{"formula": "hexagonal Au2AgSn", "sg": "#187", "xc": "SevenNet-l3i5 (machine-learned potential)", "elastic constant C44 [GPa]": 19.01, "Poisson's ratio (Hill average)": 0.452}
{"formula": "cubic MnPd3", "sg": "#221", "case": "lattice fixed to that of MnNi3", "experimental value": "unstrained MnPd3 (I4/mmm): ordered moment = 4 μB (powder, for Mn, neutron diffraction)", "xc": "DFT-PBE", "elastic constant C44 [GPa]": 247.9, "largest spin moment on one atom [μB]": 3.268}
{"formula": "trigonal Sn5Ge2Si5", "sg": "#156", "xc": "PET-OMat-S (machine-learned potential)", "elastic constant C44 [GPa]": 20.30}
{"formula": "trigonal Bi5AsSe3Te3", "sg": "#156", "xc": "rVV10", "elastic constant C44 [GPa]": 26.64, "Poisson's ratio (Hill average)": 0.264}
{"formula": "rhombohedral SrMgO2", "sg": "#166", "case": "under 4 GPa", "xc": "PET-MAD-S 1.6 (machine-learned potential)", "elastic constant C44 [GPa]": 88.05}
{"formula": "Al3PSb2", "sg": "P3m1", "case": "on the lattice of Al3AsSb2", "xc": "PET-OMat-S (machine-learned potential)", "elastic constant C44 [GPa]": 25.82}
{"formula": "tetragonal SnZrSi2O8", "sg": "#119", "xc": "rigid-ion Morse (force field)", "elastic constant C44 [GPa]": 82.05, "Poisson's ratio (Hill average)": 0.310, "longitudinal speed of sound in a polycrystal [km/s]": 8.594, "transverse speed of sound in a polycrystal [km/s]": 4.506, "elastic Debye temperature [K]": 677.8}
{"formula": "B1 scandium monosulphide", "xc": "DFT (LDA)", "elastic constant C44 [GPa]": 36.35, "Poisson's ratio (Hill average)": 0.276, "longitudinal speed of sound in a polycrystal [km/s]": 7.264, "transverse speed of sound in a polycrystal [km/s]": 4.041, "elastic Debye temperature [K]": 524.6}
{"formula": "tetragonal Cs2RbTaO8", "sg": "#121", "xc": "MACE-MPA-0 (machine-learned potential)", "elastic constant C44 [GPa]": 13.88}
{"formula": "rhombohedral GaAlB2N4", "sg": "#160", "xc": "PET-OMAD-S (machine-learned potential)", "elastic constant C44 [GPa]": 114.5, "Poisson's ratio (Hill average)": 0.271, "Vickers hardness (empirical estimate) [GPa]": 20.32, "longitudinal speed of sound in a polycrystal [km/s]": 9.952, "transverse speed of sound in a polycrystal [km/s]": 5.578, "elastic Debye temperature [K]": 910.5}
{"formula": "Mg4TeSe3", "sg": "R3m", "xc": "MACE-MPA-0 (machine-learned potential)", "elastic constant C44 [GPa]": 13.95, "Poisson's ratio (Hill average)": 0.339, "longitudinal speed of sound in a polycrystal [km/s]": 4.542, "transverse speed of sound in a polycrystal [km/s]": 2.241, "elastic Debye temperature [K]": 244.4}
{"formula": "Cu2CdPbTe4", "sg": "I-42m", "xc": "PET-OMat-S (machine-learned potential)", "elastic constant C44 [GPa]": 17.42, "Poisson's ratio (Hill average)": 0.356, "longitudinal speed of sound in a polycrystal [km/s]": 3.087, "transverse speed of sound in a polycrystal [km/s]": 1.460, "elastic Debye temperature [K]": 154.3}
{"formula": "trigonal InAl5N3P3", "sg": "#156", "xc": "PET-OMAD-S (machine-learned potential)", "elastic constant C44 [GPa]": 38.92}
{"formula": "fluorite-type cobalt disilicide", "experimental value": "C44 = 84 GPa (single crystal, 298 K, ultrasonic)", "xc": "DFT-PBE", "elastic constant C44 [GPa]": 86.69}
{"formula": "rhombohedral Ru5Mo3", "sg": "#155", "xc": "PET-OMat-S (machine-learned potential)", "elastic constant C44 [GPa]": 92.13, "Poisson's ratio (Hill average)": 0.407, "longitudinal speed of sound in a polycrystal [km/s]": 5.471, "transverse speed of sound in a polycrystal [km/s]": 2.167, "elastic Debye temperature [K]": 298.0}
{"formula": "tetragonal Sc2YAlN4", "sg": "#123", "xc": "DFT-PBEsol", "elastic constant C44 [GPa]": 149.7, "Poisson's ratio (Hill average)": 0.201, "longitudinal speed of sound in a polycrystal [km/s]": 9.035, "transverse speed of sound in a polycrystal [km/s]": 5.529, "elastic Debye temperature [K]": 804.9}
{"formula": "rhombohedral Sc3Y2N5", "sg": "#166", "xc": "DFT-PBEsol", "elastic constant C44 [GPa]": 143.0, "Poisson's ratio (Hill average)": 0.204, "longitudinal speed of sound in a polycrystal [km/s]": 8.612, "transverse speed of sound in a polycrystal [km/s]": 5.253, "elastic Debye temperature [K]": 745.9}
{"formula": "tetragonal Mg6AuAg", "sg": "#123", "xc": "PET-OMat-S (machine-learned potential)", "elastic constant C44 [GPa]": 35.76}
{"formula": "rhombohedral nickelous oxide (NiO)", "sg": "#166", "experimental value": "ordered moment = 2 μB (rhombohedral, for Ni, neutron diffraction), Poisson's ratio = 0.28 (single crystal, 298 K, Voigt-Reuss-Hill average of measured pseudocubic elastic constants), longitudinal speed of sound = 6.58 km/s (trigonal, single crystal, 296 K, Hill average from single-crystal constants, ultrasonic pulse), transverse speed of sound = 3.614 km/s (trigonal, single crystal, 300 K, Hill average from single-crystal constants, ultrasonic pulse), Debye temperature = 579.2 K (trigonal, single crystal, 296 K, from elastic constants, ultrasonic pulse)", "xc": "DFT-PBEsol", "elastic constant C44 [GPa]": 104.5, "largest spin moment on one atom [μB]": 1.264, "Poisson's ratio (Hill average)": 0.345, "longitudinal speed of sound in a polycrystal [km/s]": 6.792, "transverse speed of sound in a polycrystal [km/s]": 3.301, "elastic Debye temperature [K]": 536.0}
{"formula": "hexagonal YGaO3", "sg": "#185", "case": "lattice fixed to that of ScGaO3", "xc": "SevenNet-l3i5 (machine-learned potential)", "elastic constant C44 [GPa]": 90.94, "Poisson's ratio (Hill average)": 0.376, "longitudinal speed of sound in a polycrystal [km/s]": 7.398, "transverse speed of sound in a polycrystal [km/s]": 3.300, "elastic Debye temperature [K]": 495.0}
{"formula": "trigonal AlYO3", "sg": "#156", "experimental value": "AlYO3 (Pnma): longitudinal speed of sound = 8.127 km/s (isotropic value from measured K); AlYO3 (perovskite structure, Pnma): transverse speed of sound = 4.57 km/s (polycrystal)", "xc": "SevenNet-0 (machine-learned potential)", "elastic constant C44 [GPa]": 30.29, "Poisson's ratio (Hill average)": 0.258, "longitudinal speed of sound in a polycrystal [km/s]": 4.990, "transverse speed of sound in a polycrystal [km/s]": 2.850, "elastic Debye temperature [K]": 402.6}
{"formula": "tetragonal GeSi9", "sg": "#119", "xc": "PET-OMAD-S (machine-learned potential)", "elastic constant C44 [GPa]": 61.38}
{"formula": "B1 yttrium monobismuthide", "xc": "DFT-PBEsol", "elastic constant C44 [GPa]": 22.31}
{"formula": "tetragonal LiAgH2", "sg": "#141", "xc": "PET-MAD-S 1.6 (machine-learned potential)", "remark": "doubtful: it relaxed to a cell whose proportions differ from the given one's by over 8%", "elastic constant C44 [GPa]": 21.70, "Poisson's ratio (Hill average)": 0.285, "longitudinal speed of sound in a polycrystal [km/s]": 3.955, "transverse speed of sound in a polycrystal [km/s]": 2.169, "elastic Debye temperature [K]": 340.0}